Computed values

At the PET-OMAD-S+D3(BJ) (machine-learned potential) level, beta-indium monoselenide shows a formation energy per atom of -0.43 eV/atom. As measured, InSe (phase not stated) has a formation enthalpy of -118 kJ/mol (298.15 K).
According to DFT (r2SCAN), trigonal Sn2VTaS6TeSe (P3m1, no. 156) (remark: doubtful: it includes the strain energy of another functional's geometry) has a formation energy per atom of -0.68 eV/atom.
At the DFT (r2SCAN) level, a (11-20)-oriented surface of rhombohedral BAlSb2 (R3m, no. 160) (8.1 Å film) shows a calculated direct band gap of 0.886 eV.
At the PBE+D3(BJ) level, HfSTe (P21/m) shows a volume of 26.2 A^3/atom.
At the PBEsol+D3(BJ) level, a (010)-oriented surface of monoclinic SnSi2N4 (P21/m, no. 11) (7.6 Å film) shows an ionization potential of 5.50 eV.
At the r2SCAN+D4 level, a 2D sheet of monoclinic BiSbTe3 (Cm, no. 8) (2 layers) shows a conduction-band effective mass of 0.10 mₑ.
At the PBE+D3(BJ) level, hexagonal Ga2AlB3N3As3 (P-62m, no. 189) shows a B0 of 77 GPa.
At the DFT (LDA) level, rhombohedral Ga2CS (R3m, no. 160) shows a calculated widest DOS gap near the Fermi level EF of 0.765 eV and a calculated highest occupied to lowest unoccupied eigenvalue gap of 0.765 eV.
According to PBE+D3(BJ), the neutral strontium vacancy (VSr) in rhombohedral Cu4SrAs2 (R-3m, no. 166) (28-atom cell) has a density of states N(E) averaged over approximately EF ± 0.4 eV of 0.244 states/eV per atom.
According to DFT-PBE, the neutral oxygen vacancy (VO) (next to 1 Ge, 1 Hf and 1 Si) in monoclinic HfGe2SiO8 (P2, no. 3) (24-atom cell, from the pure elements) has an E_f of 5.13 eV.
According to rev-vdW-DF2, wurtzite HgS (P63mc) has a volume of 26.9 A^3/atom. As measured, HgS (F-43m) has a volume of 25.05 Å³/atom (diffraction).
According to DFT-PBEsol, monoclinic Si2GeN4 (P21/m, no. 11) has a cell parameter a of 7.742 angstrom, a unit-cell parameter b of 2.965 angstrom and a cell parameter along the c axis of 7.772 angstrom.
According to DFT-PBE, thortveitite-type scandium disilicate has a volume of 11.8 A^3/atom. Experiment gives it a volume of 11.47 Å³/atom (diffraction).
At the DFT-PBEsol level, the (001) surface of LiNbO3 (C2/c) (9.8 Å film) shows a specific surface energy of 2.27 J m⁻².
According to PET-OMat-S (machine-learned potential), orthorhombic Al2Ga2AsP3 (Fmm2, no. 42) has a B0 of 75 GPa.
According to DFT (r2SCAN), a neutral O vacancy in Cu2O (Pn-3m) (24-atom cell, O-rich) (remark: doubtful: it includes the strain energy of another functional's geometry) has an E_f of 2.92 eV.